Calculated properties

Calculations on rhombohedral Pd4SeS7 (space group R3) with PET-OMat-S (machine-learned potential) yield an atomic volume of 18.0 A^3/atom.

Experimentally, Cs2SiF6 (Fm-3m) has a volume of 19.52 Å³/atom (diffraction). With PET-OMAD-S (machine-learned potential), we obtain for Cs2SiF6 (space group Fm-3m) an atomic volume of 19.2 A^3/atom.

Calculations on monoclinic Nb3Mo4 (space group C2/m) with DFT (PBE) yield an atomic volume of 16.7 A^3/atom.

When PbSiO3 (P2/c) is measured, the volume is 14.93 Å³/atom (diffraction). With DFT (PBEsol), we obtain for cubic PbSiO3 (space group Pm-3m) an atomic volume of 10.2 A^3/atom.

Calculations on GeC2Si3N8 (space group Pm) with r2SCAN meta-GGA yield an atomic volume of 9.3 A^3/atom.

Calculations on Ti2TaMo3 (space group Cmmm) with DFT (PBEsol) yield an atomic volume of 15.7 A^3/atom.

With DFT (PBEsol), we obtain for orthorhombic Rb2Cu2Ti2PN3 (space group Fmm2) an atomic volume of 18.2 A^3/atom.

Calculations on trigonal CoCuGa3 (space group P3m1) with DFT (PBE) yield an atomic volume of 14.7 A^3/atom.

Calculations on RuPt3 (space group Pm-3m) with DFT (PBEsol) yield an atomic volume of 14.6 A^3/atom.

In experiments on Au (Fm-3m), the volume is 16.96 Å³/atom (diffraction). With DFT (PBEsol), we obtain for Au (space group Im-3m) an atomic volume of 17.4 A^3/atom.

With MACE-MPA-0+D3(BJ) (machine-learned potential), we obtain for trigonal GeSnSi2O8 (space group P3) an atomic volume of 18.3 A^3/atom.

Calculations on monoclinic Mo4S5Te2Se (space group Pm) with PBE+D3(BJ) yield an atomic volume of 19.2 A^3/atom.